Calculated properties

| Formula | Space group | Case | Functional | Remark | Result | expt. |
|---|---|---|---|---|---|---|
| germanium carbide (GeC) | R3̄m | -1.5% biaxial strain in the (0001) plane | PET-OMat-S (machine-learned potential) | - | orientation-averaged phonon thermal conductivity at 300 K 160.7 W/mK; in-plane (⊥ c) lattice thermal conductivity at 300 K 179.7 W/mK; lattice thermal conductivity parallel to c (300 K) 122.5 W/mK; average lattice thermal conductivity of the isotopically pure crystal at 300 K 260.7 W/mK | - |
| wurtzite BP | P63mc | +1.6% uniaxial strain along [0001] | PET-OMAD-S+D3(BJ) (machine-learned potential) | - | orientation-averaged phonon thermal conductivity at 300 K 442.9 W/mK; in-plane (⊥ c) lattice thermal conductivity at 300 K 479.1 W/mK; lattice thermal conductivity parallel to c (300 K) 370.6 W/mK; average lattice thermal conductivity of the isotopically pure crystal at 300 K 485.9 W/mK | unstrained BP (F-43m): thermal conductivity 490 W/(m K) (295 K, time-domain thermoreflectance), thermal conductivity 540 W/(m K); unstrained BP (cubic, F-43m): thermal conductivity 500 W/(m K) (298 K) |
| tetragonal zirconium oxide | - | - | PET-MAD-S 1.6 (machine-learned potential) | - | orientation-averaged phonon thermal conductivity at 300 K 4.826 W/mK; in-plane (⊥ c) lattice thermal conductivity at 300 K 5.274 W/mK; lattice thermal conductivity parallel to c (300 K) 3.932 W/mK; average lattice thermal conductivity of the isotopically pure crystal at 300 K 4.841 W/mK | thermal conductivity 3 W/(m K) (tetragonal, ceramic, yttria-stabilised (Y-TZP)), thermal conductivity 2.5 W/(m K) (tetragonal, ceramic, 293 K, Y2O3-stabilised (Y-TZP)) |
| AuAsO4 | C2/c | - | PET-OMAD-S (machine-learned potential) | doubtful: it relaxed to a cell whose proportions differ from the given one's by over 8% | orientation-averaged phonon thermal conductivity at 300 K 6.503 W/mK; average lattice thermal conductivity of the isotopically pure crystal at 300 K 6.505 W/mK | - |
| CdZnSSe | R3m | - | PET-MAD-S 1.6 (machine-learned potential) | - | orientation-averaged phonon thermal conductivity at 300 K 10.30 W/mK; in-plane (⊥ c) lattice thermal conductivity at 300 K 10.75 W/mK; lattice thermal conductivity parallel to c (300 K) 9.397 W/mK; average lattice thermal conductivity of the isotopically pure crystal at 300 K 10.74 W/mK | - |
| barium metatantalate (BaTa₂O₆) | P3̄1m | -0.8% biaxial strain in the (0001) plane | PET-OMat-S (machine-learned potential) | - | orientation-averaged phonon thermal conductivity at 300 K 3.256 W/mK; in-plane (⊥ c) lattice thermal conductivity at 300 K 3.929 W/mK; lattice thermal conductivity parallel to c (300 K) 1.908 W/mK; average lattice thermal conductivity of the isotopically pure crystal at 300 K 3.259 W/mK | - |
| wurtzite zinc telluride | P6₃mc | +2.25% shear strain between [0001] and [1-100] | PET-MAD-S 1.6+D3(BJ) (machine-learned potential) | - | orientation-averaged phonon thermal conductivity at 300 K 27.42 W/mK; in-plane (⊥ c) lattice thermal conductivity at 300 K 27.09 W/mK; lattice thermal conductivity parallel to c (300 K) 28.09 W/mK; average lattice thermal conductivity of the isotopically pure crystal at 300 K 28.73 W/mK | unstrained ZnTe (F-43m): thermal conductivity 18 W/(m K) (300 K); unstrained ZnTe (cubic, F-43m): thermal conductivity 0.18 W/(cm K) (300 K) |
| zincblende cadmium telluride | F4̄3m | - | PBEsol | - | orientation-averaged phonon thermal conductivity at 300 K 6.623 W/mK; average lattice thermal conductivity of the isotopically pure crystal at 300 K 6.784 W/mK | thermal conductivity 0.0628 W/(cm K) (zincblende, approximate) |
| 2H-silicon carbide | P6₃mc | +1.6% uniaxial strain along [1-100] | PET-OMat-S (machine-learned potential) | - | orientation-averaged phonon thermal conductivity at 300 K 374.2 W/mK; in-plane (⊥ c) lattice thermal conductivity at 300 K 401.0 W/mK; lattice thermal conductivity parallel to c (300 K) 320.8 W/mK; average lattice thermal conductivity of the isotopically pure crystal at 300 K 415.2 W/mK | unstrained SiC (4H, P63mc): thermal conductivity 4.9 W/(cm K) (298 K, high purity); unstrained SiC (6H, P63mc): thermal conductivity 490 W/(m K) (single crystal, in the basal plane, 300 K, high purity), thermal conductivity 273 W/(m K) (single crystal, along c, 300 K, semi-insulating) |
| AgCd2InS4 | I-42m | - | r2SCAN | doubtful | orientation-averaged phonon thermal conductivity at 300 K 2.953 W/mK; in-plane (⊥ c) lattice thermal conductivity at 300 K 2.873 W/mK; average lattice thermal conductivity of the isotopically pure crystal at 300 K 2.973 W/mK | - |
| CdZn₂S₃ | I4̄m2 | +1.5% biaxial strain in the (001) plane | PET-MAD-S 1.6 (machine-learned potential) | - | orientation-averaged phonon thermal conductivity at 300 K 11.67 W/mK; in-plane (⊥ c) lattice thermal conductivity at 300 K 12.77 W/mK; average lattice thermal conductivity of the isotopically pure crystal at 300 K 12.36 W/mK | - |
| KSbS2 | C2/c | -1.5% uniaxial strain along [010] | PET-MAD-S 1.6+D3(BJ) (machine-learned potential) | - | orientation-averaged phonon thermal conductivity at 300 K 1.621 W/mK; average lattice thermal conductivity of the isotopically pure crystal at 300 K 1.626 W/mK | unstrained KSbS2 (C2/c): thermal conductivity 1.58 W/(m K) (300 K) |